{"compound": "TiSeHI", "space_group": "R3m, No. 160", "method": "HSE06+D3", "remark": "without LO-TO splitting", "highest phonon wavenumber at q = 0 (without LO–TO splitting) [1/cm]": 946}
{"compound": "cuprous chromite (CuCrO2)", "space_group": "Cmcm, No. 63", "system": "[100] axis strained uniaxially by +3%", "method": "LDA", "highest spin moment of any atom [Bohr magnetons]": 2.872, "observed": "unstrained CuCrO2 (R-3m): ordered moment = 2.8 μB (single crystal, for Cr, 5 K, neutron diffraction)"}